MgGa2Se4 (I-4): calculated and measured properties

Lattice constant a
- calculated, DFT-r2SCAN: 5.76 Å
- calculated, DFT-PBEsol: 5.706 Å
- measured: 5.7 Å (defect chalcopyrite-like, tetragonal, single crystal, 300 K, single-crystal XRD)

Lattice constant c
- calculated, DFT-PBEsol: 10.73 Å
- calculated, DFT-r2SCAN: 10.8 Å
- measured: 10.726 Å (defect chalcopyrite-like, tetragonal, single crystal, 300 K, single-crystal XRD)

Band gap
- calculated, r2SCAN+D3(BJ): 2.50 eV
- calculated, PBEsol+SOC: 1.72 eV
- calculated, MS1: 2.42 eV
- calculated, DD-r2SCANH: 3.41 eV
- calculated, DFT-PBE: 1.80 eV
- calculated, r2SCAN+rVV10: 2.50 eV
- calculated, DFT-PBEsol: 1.87 eV
- calculated, DFT-HSE06: 2.95 eV
- calculated, HSEsol: 2.91 eV
- calculated, RS-DDH: 3.08 eV
- calculated, DFT-r2SCAN: 2.48 eV
- calculated, r2SCAN+D3: 2.55 eV
- calculated, rev-vdW-DF2: 1.72 eV
- calculated, DFT (LDA): 1.71 eV
- measured: 2.96 eV (defect chalcopyrite-like, tetragonal, powder, 300 K, UV-Vis-NIR diffuse reflectance)